Computed values

Task: estimate the r2SCAN+rVV10 result for triclinic W2LiO4Br5 (P-1, No. 2) (temperature: 300).
Answer: largest principal value of the r2SCAN BTE lattice thermal conductivity tensor at 300 K 3.16 W/mK, isotope-pure κ_ph at T = 300 K, averaged over directions (BTE, r2SCAN) 1.92 W/mK, r2SCAN BTE 4ph share of heat-carrying phonon scattering at T = 300 K 19.0 % and κ-weighted median phonon MFP (r2SCAN, BTE, 300 K) 5.2 nm

Q: What does DFT-PBEsol give for tetragonal pentamolybdenum trisilicide (I4/mcm, No. 140)?
A: The incompressibility is 249 GPa.
In the lab, it shows a bulk modulus of 242 GPa (single crystal, average of single-crystal elastic constants).

Q: What does DFT (r2SCAN) give for orthorhombic Ga6RhCo (Cmmm, No. 65) (spin-orbit: if heavy)?
A: The phonon-limited resistivity at 300 K along the most conductive direction (r2SCAN, with any spin-orbit correction) is 118.57 uOhm cm, the resistivity anisotropy ρ_max/ρ_min (r2SCAN, with any spin-orbit correction) is 1.54, the r2SCAN Ziman electron-phonon resistivity at 77 K, SOC-corrected where applicable is 31.49 uOhm cm, the (1/ρ)(dρ/dT) of the phonon-limited resistivity at 300 K in r2SCAN with any SOC correction is 0.347 % per K, the r2SCAN Drude scattering time τ of electrons at 300 K, including any SOC correction is 5.6 fs and the plasma energy ħω_p (r2SCAN) is 2.40 eV.

Task: estimate the anisotropic Eliashberg theory in r2SCAN result for orthorhombic Pd3S (Cmcm, No. 63) (spin-orbit: if heavy).
Answer: r2SCAN superconducting critical temperature from the anisotropic Eliashberg equations with any spin–orbit coupling (SOC) correction applied 0.0 K